First-principles data

GGA-PBE gives BaHg2Si2Se7 in Pc (+2% biaxial strain in the (001) plane) an electron effective mass m* of 0.33 m₀.

HSE predicts that tetragonal CdSnS2 in P4mm has a computed bandgap of 0.00 eV.

DFT-LDA gives ZrSi3O8 in P3m1 an enthalpy of formation of -3.01 eV atom⁻¹.

Experimentally, TiO2 (phase not stated) has a transverse speed of sound of 5.13 km/s (298 K). Experimentally, TiO2 (rutile, P42/mnm) has a Debye temperature of 726 K (derived from elastic constants). GGA-PBEsol gives anatase TiO2 in I41/amd a vt (polycrystal) of 3.850 km s⁻¹ and a Debye temperature from elastic wave velocities of 575.0 K.

r2SCAN+D3(BJ) predicts that monoclinic InSe in C2/m (remark: doubtful: it includes the strain energy of another functional's geometry) has a ΔE (vs. R3m phase) of 22.55 meV per atom.

GGA-PBEsol predicts that tetragonal Ba2TiSnO6 in P4/mmm (-1.5% equibiaxial strain in (110)) has a strain perpendicular to the (110) plane of 1.055 %.

GGA-PBEsol gives orthorhombic Rb2AgSb in Cmcm (+1.6% equibiaxial strain in (100)) an electron effective mass m* of 0.27 m₀.

GW (G0W0@PBE) gives Mg2SSe in P3m1 a computed bandgap of 4.18 eV.

DFT-LDA predicts that monoclinic antimony tritelluride in C2/c (under 2 GPa pressure) (remark: doubtful: it includes the strain energy of another functional's geometry) has an enthalpy relative to the R-3m phase of 87.19 meV per atom.

GGA-PBEsol predicts that tetragonal HfZrN2F2 in P-4m2 (uniaxially strained by +2% along [110]) has a ⟨ε⊥⟩ of -0.357 %.

When unstrained TeO2 (alpha-TeO2 (paratellurite), P41212) is measured, the smallest direct gap is 3.79 eV (powder, diffuse reflectance spectroscopy). HSE06@PBE predicts that γ-tellurium dioxide (uniaxially strained by +2.4% along [100]) has a computed Eg (direct) of 4.372 eV.

PBE+U gives orthorhombic BaPbTi2O6 in Pmm2 (remark: doubtful) a direction-averaged hole mass mh (harmonic mean) of 1.429 m₀.

r²SCAN gives trigonal WMoAl10 in P312 (uniaxially strained by +0.75% along [1-100]) a ⟨ε⊥⟩ of -0.135 %.

GGA-PBEsol predicts that trigonal aluminium arsenate in P3121 (remark: doubtful) has a direction-averaged hole mass mh (harmonic mean) of 4.044 m₀.

GGA-PBEsol gives monoclinic HfTiW2Si4 in Pm a density ρ of 9.870 g/cm³, an average nearest-neighbour interatomic distance of 2.534 Å, a unit-cell edge length a of 4.867 Å, a b of 4.010 Å, a c of 6.090 Å and a β (conventional cell) of 90.86 °.

Measurements on unstrained Al2O3 (hR10, R-3c) find a band gap of 8.7 eV (ceramic, >99% purity). HSE06@PBE predicts that Al2O3 in R3m (-0.75% biaxial strain in the (0001) plane) has a computed Eg (direct) of 6.214 eV.

HSE gives AuInCr4S8 in F-43m (spins ferromagnetic) a largest on-site spin moment of 2.799 μ_B.

GGA-PBE predicts that A15 Mo3Pt in Pm-3n (+2% equibiaxial strain in (111)) (remark: doubtful: the average over energy may be far from the value at the Fermi level itself, and can even change the other way) has a D(E) averaged from about 0.2 eV below to about 0.2 eV above EF of 1.064 states/eV per atom.

SevenNet-0 (machine-learned potential) predicts that trigonal CaMg2Bi2 in P-3m1 (uniaxially strained by -3% along [11-20]) has a strain energy per atom of 2.209 meV per atom and a uniaxial tensile stress (negative in compression) of -0.781 GPa.

As measured, PdLi3 (Fm-3m) has a volume of 14.80 Å³/atom (diffraction). GGA-PBE predicts that cubic PdLi3 in Pm-3m has a mean atomic volume of 14.8 Å3/atom.

GGA-PBE gives orthorhombic TiSi3O8 in Immm an enthalpy of formation of -2.65 eV atom⁻¹.

In the lab, CuBr (F-43m) shows a formation enthalpy of -24.9 kcal/mol (298 K). SevenNet-0 (machine-learned potential) predicts that hexagonal cuprous bromide in P63mc has an enthalpy of formation of -0.33 eV atom⁻¹.

GGA-PBE gives tetragonal Ca2BiNbO6 in P4/mmm a density ρ of 5.233 g/cm³, an average nearest-neighbour interatomic distance of 2.229 Å, a unit-cell edge length a of 4.244 Å, a c of 8.421 Å and a mean distance d_avg of the 12 nearest atoms from the Ca site of 2.995 Å.

Experiment gives GaAs (F-43m) an electron mass of 0.068 m_e (zincblende, 300 K). GGA-PBEsol predicts that gallium(III) arsenide has an electron effective mass m* of 0.02 m₀.